First-principles data

Crystal, Space group, System, Functional, Remark, Result, measured
B2 PtAl, Pm-3m, +0.75% biaxial strain in the (001) plane, MEAM (force field), without LO-TO splitting, highest phonon wavenumber at q = 0 (without LO–TO splitting) 351 cm-1, -
α-AgAlO₂, -, "under uniaxial strain of -3.6% in the [0001] direction, other dimensions fixed", HSE06@PBE, -, calculated band gap 3.23 eV, "unstrained AgAlO2 (3-layer polytype, R-3m): band gap = 3.2 eV (powder, diffuse reflectance)"
tetragonal LuCr₄Si₈, I4/mmm, -, DFT-PBE, -, net magnetic moment μ 0.00 μB/atom, -
monoclinic In₃YAl₂N₆, Cm, -, HSE06@PBE, -, calculated band gap 1.81 eV, -
monoclinic HfTa₂W₂Cr, C2/m, -, DFT-PBEsol, -, wavenumber of the lowest-lying optical phonon at the Brillouin zone centre (negative if imaginary) 97.85 cm-1, -
tetragonal ordered Sn₀.₁Si₀.₄Ge₀.₅, I4̄, uniaxial strain ε = -0.5% along [001], DFT-r2SCAN, -, mean transverse normal strain 0.135 %, -
rhombohedral PbSi₅N₈, R3̄m, (0001) plane strained biaxially by +4.5%, GFN1-xTB (tight binding), -, elastic strain energy 51.89 meV atom⁻¹; mean in-plane stress σ∥ (positive = tensile) 17.66 GPa, -
cubic YAl₃N₄, Pm3̄m, -, GW (G0W0@PBE), -, calculated band gap 2.57 eV, -
ScRuNi2O6, R3, -, PET-OMat-S (machine-learned potential), not the ground state; without LO-TO splitting, highest phonon wavenumber at q = 0 (without LO–TO splitting) 691 cm-1, -
monoclinic Ta₄WTiC₆, C2/m, (100) plane strained biaxially by -1.2%, DFT-PBE, -, average volume per atom 10.8 Å^3/atom, -
hexagonal ordered InGa₀.₅Al₀.₅O₃, P6̄m2, (112̄0) plane strained biaxially by +2%, DFT-PBEsol, -, average volume per atom 11.5 Å^3/atom, -
delta-MoN, P6₃mc, (0001) plane strained biaxially by +0.75%, DFT-PBE, -, N(E) within ~0.4 eV of EF 0.399 states/eV per atom; elastic strain energy 1.875 meV atom⁻¹; mean in-plane stress σ∥ (positive = tensile) 4.358 GPa, -
CrN, I4/mmm, -1% uniaxial strain along [001], DFT-PBEsol, -, a-axis lattice constant 2.888 Å; unit-cell parameter c 4.019 Å; mass density 6.540 g/cc; average distance from each atom to its closest neighbor 2.009 Å; shortest Cr nearest-neighbour distance 2.009 Å; maximum first-shell Cr–neighbour separation r_max 2.042 Å, "unstrained CrN (cubic, Fm-3m): density = 6.14 g/cm³ (theoretical density)"
orthorhombic ordered Ga₀.₈Al₀.₂As₀.₈Sb₀.₂, Imm2, "under uniaxial strain of -3.6% in the [001] direction, other dimensions fixed", PBE+D4, -, calculated band gap 0.55 eV, -
tetragonal ordered Cs₀.₂₅Rb₀.₇₅I₀.₅Br₀.₅, I4/mmm, -, DFT (LDA), -, "c33 42.39 GPa; c44 2.75 GPa; ν_VRH 0.319; speed of sound (longitudinal, polycrystalline) 2.553 km s⁻¹; isotropic aggregate VS 1.315 km s⁻¹; Debye characteristic temperature from elastic data 124.8 K", -
monoclinic PtCuAl₂, P2₁, -, SevenNet-0 (machine-learned potential), -, average volume per atom 14.4 Å^3/atom, -
cubic perovskite CsCdF3, Pm-3m, -2% biaxial strain in the (001) plane, DFT-r2SCAN, -, wavenumber of the lowest-lying optical phonon at the Brillouin zone centre (negative if imaginary) 83.32 cm-1, -
PbZrS3, P4mm, -, MACE-MPA-0 (machine-learned potential), without LO-TO splitting, highest phonon wavenumber at q = 0 (without LO–TO splitting) 397 cm-1, -
tetragonal PbAl₂HfO₆, P4/mmm, external pressure of 2 GPa, RPBE, -, average volume per atom 10.5 Å^3/atom, -
trigonal Si₃C, P3m1, external pressure of 3 GPa, DFT-PBEsol, -, calculated band gap 0.00 eV, -
cubic PbTiO3, Pm-3m, started as Pmmm, RPBE, -, calculated band gap 1.51 eV, -
tetragonal Th₂Pd, I4/mcm, -, PET-OMat-S (machine-learned potential), without LO-TO splitting, highest phonon wavenumber at q = 0 (without LO–TO splitting) 142 cm-1, -
trigonal ordered Ge₀.₂₅Si₀.₇₅, P3m1, (101̄0) plane strained biaxially by -2%, SevenNet-0 (machine-learned potential), -, wavenumber of the lowest-lying optical phonon at the Brillouin zone centre (negative if imaginary) 109.3 cm-1, -
L12 Pt₃Sn, -, (110) plane strained biaxially by -1.5%, DFT-PBE, -, N(E) within ~0.2 eV of EF 0.293 states/eV per atom; mean carrier speed at the Fermi energy 3.143 10⁵ m/s, -
In2Ga3AlN6, P3m1, -, r²SCAN+rVV10, -, formation enthalpy -0.60 eV/atom, -
orthorhombic Li₄ZrS₃O, Cmc2₁, uniaxial strain ε = +1.6% along [100], DFT-PBE, -, directionally averaged hole effective mass (harmonic mean) 1.196 m0; elastic strain energy 0.621 meV atom⁻¹; uniaxial normal stress (compression negative) 0.797 GPa, -
KScSTe, Pmm2, -, DFT-PBEsol, -, average volume per atom 35.9 Å^3/atom, -
orthorhombic Co₂Cu₂Al, Imm2, uniaxial strain ε = -1.5% along [100], DFT-PBEsol, -, N(E) within ~0.2 eV of EF 0.655 states/eV per atom; spin polarization near the Fermi level -39.80 %; largest atomic spin magnetic moment 1.578 μB; elastic strain energy 1.386 meV atom⁻¹, -
tetragonal Sr₂CdFeO₄, I4/mmm, -, LAK, -, largest atomic spin magnetic moment 3.488 μB, -
Hf2Nb2Mo2C5, Cm, "+1.6% biaxial strain in the (001) plane, other dimensions held", PET-MAD-S 1.6 (machine-learned potential), -, elastic strain energy 9.415 meV atom⁻¹; mean in-plane stress σ∥ (positive = tensile) 7.446 GPa, -
rhombohedral BiIn₃O₆, R3, "(112̄0) biaxial strain, ε∥ = +2%, ε⊥ = 0", DFT-PBEsol, -, calculated lowest direct bandgap 2.272 eV, -
monoclinic ordered Al₀.₅In₀.₅N, Pm, -, MS2, doubtful: it includes the strain energy of another functional's geometry, formation enthalpy -0.41 eV/atom, -